According to LDA, δ-titanium mononitride ([111] axis strained uniaxially by -0.8%) has an average volume per atom of 9 Å^3/atom. In experiments on unstrained TiN (Fm-3m), the volume is 9.49 Å³/atom (diffraction).
According to PBE, Ca2 O6 Sn1 Ti1 [No. 25] has a me* of 1.76 m0.
At the PBEsol level, B1 In5 N6 [No. 157] (remark: doubtful: the gap is so narrow that the bands may be crossed or inverted) shows a calculated E_gap of 0.1 eV.
According to PBE, Cd2 Hg1 Se1 Te2 [No. 156] (remark: doubtful) has an elastic constant C44 of 11.77 GPa, a Poisson's ratio νH in the Hill approximation of 0.348, a longitudinal sound speed in the polycrystalline material of 2.980 km s⁻¹, a polycrystalline shear wave velocity of 1.439 km s⁻¹ and a Debye temperature derived from elastic moduli of 148.6 K.
At the r²SCAN+rVV10 level, selenium [No. 51] shows a near-Fermi-level density of states (DOS, window half-width ≈ 0.2 eV) of 0.451 states/eV per atom.
According to PBE, cubic perovskite lead hafnate has an average volume per atom of 14 Å^3/atom. Measurements on PbHfO3 (Pbam) find a volume of 14.12 Å³/atom (diffraction).
At the LDA (VWN) level, Fe1 Ni3 Pd3 Pt1 [No. 115] (+2.25% shear deformation between [001] and [100]) shows a net magnetic moment μ of 0.8 μB/atom.
According to PBE, CsCl-type AgLa [Pm-3m] (-1% biaxial strain in the (001) plane) has a calculated E_gap of 0.0 eV. When unstrained AgLa (Pm-3m) is measured, the band gap is 0 eV (a metal, no gap).
According to PBEsol, chalcopyrite AgInSe2 [I-42d] (+2% biaxial strain in the (001) plane) (remark: without LO-TO splitting) has a top zone-centre optical mode of 203 cm⁻¹. When unstrained AgInSe2 (I-42d) is measured, the highest zone-centre phonon is 219 cm⁻¹ (single crystal, polarised far-infrared reflectivity at room temperature).
According to HSE06@PBE, Br1 Cs2 I1 O6 [No. 8] has a calculated E_gap of 4.4 eV.
At the PBE level, Cr1 N2 Ta1 [No. 156] (using the TaNbN₂ cell parameters) shows a net magnetic moment μ of 0.4 μB/atom.
According to PBEsol, Al3 As1 P2 [No. 44] has a hole eff. mass (directional harmonic avg.) of 0.351 m0, a G_VRH of 43.64 GPa, an isotropic Young's modulus in the Voigt–Reuss–Hill (VRH) scheme of 111.2 GPa, a Poisson's ratio νH in the Hill approximation of 0.274 and a calculated Vickers hardness (empirical relation) of 6.589 GPa.
At the PET-OMat-S (machine-learned potential) level, Ti3V3C2N4 [C2/m] (+1.2% biaxial strain in the (001) plane) shows an average volume per atom of 10 Å^3/atom.
According to LDA, Cd3 Se1 Te2 [No. 44] (under biaxial strain of -0.75% in the (010) plane) has a calculated direct band gap of 0.226 eV.
At the CHGNet 0.3.0 (machine-learned potential) level, Ge4 Si3 Sn1 [No. 8] shows an energy difference ΔE with respect to the Cm arrangement having 33% dissimilar-atom pairs of -8.841 meV atom⁻¹.
At the PBE level, Nb1 O5 V1 [No. 31] (remark: doubtful) shows a me* of 1.89 m0.